DFT results

According to r2SCAN+D3(BJ), W₃ReS₇Te [No. 156] has a crystallographic density D_x of 8.004 g/cc, a mean NN distance of 2.430 Å, a unit cell dimension a of 3.234 Å, a cell parameter along the c axis of 24.95 Å and a Re-site bond length averaged over the 6 nearest neighbours of 2.380 Å.
Experimentally, TiS2 (P-3m1) has a formation enthalpy of -407 kJ/mol (powder, thermochemical tables of Kubaschewski et al.). According to rSCAN, titanium disulphide [No. 205] (remark: doubtful: it includes the strain energy of another functional's geometry) has a formation energy from the elements of -1.20 eV atom⁻¹.
According to PET-OMat-S (machine-learned potential), NiAuCu₃In [No. 156] has a V/N of 14.2 Å³/atom.
At the MS0 level, Fe7Ir [I4/mmm] shows a magnetic moment of 2.18 μ_B/atom.
According to rVV10, C₂H₁₂Ga₂N₂ [No. 14] (at p = 0.5 GPa) has a calculated bandgap energy of 4.52 eV.
According to GGA-PBEsol, trigonal Se [P3121] (+1.5% shear strain between [11-20] and [0001]) has a conduction-band effective mass of 0.29 m0.
According to GGA-PBEsol, Ti₃Au₅ [No. 123] has a V/N of 16.5 Å³/atom.
According to PET-OMat-S (machine-learned potential), Lu5Cu4Al [P4/mmm] has a V/N of 19.9 Å³/atom.
At the r2SCAN+SOC level, Ta₂WGe₂ [No. 127] ((001) plane strained biaxially by +3%) shows a V/N of 16.5 Å³/atom.
At the HLE17 level, ZrSeTe [P21/m] (at 8 GPa) shows a density of states within about 0.2 eV of the Fermi energy of 0.215 states/eV per atom.
According to r²SCAN, MgHf₂Ni₉ [No. 123] ((001) plane strained biaxially by +2.4%) has a unit cell dimension a of 3.756 Å, a cell parameter along the c axis of 10.63 Å, a crystallographic density D_x of 10.07 g/cc, a mean NN distance of 2.567 Å, a shortest Ni–X distance (X in the first shell) of 2.542 Å and a distance from Ni to its farthest first-shell neighbor of 2.656 Å.
At the LDA level, Zn₃SiO₂F₆ [No. 164] (remark: doubtful) shows an orientationally averaged effective hole mass (harmonic average) of 4.211 m0.
According to PET-OMat-S (machine-learned potential), TaMoB [No. 63] has a formation energy from the elements of -0.55 eV atom⁻¹.
At the MACE-MPA-0 (machine-learned potential) level, cerium tribromide [No. 176] shows a Voigt–Reuss–Hill shear modulus of 13.19 GPa, an isotropic Young's modulus in the Voigt–Reuss–Hill (VRH) scheme of 32.94 GPa, an elastic stiffness c11 of 30.89 GPa, an elastic stiffness c12 of 8.11 GPa, an elastic stiffness c13 of 24.48 GPa and an elastic stiffness c33 of 51.68 GPa.
At the GGA-PBEsol level, LiTaS₃ [No. 62] shows a formation energy from the elements of -0.96 eV atom⁻¹.
At the optB88-vdW level, Sb₃S₂ [No. 139] shows a formation energy from the elements of 0.10 eV atom⁻¹.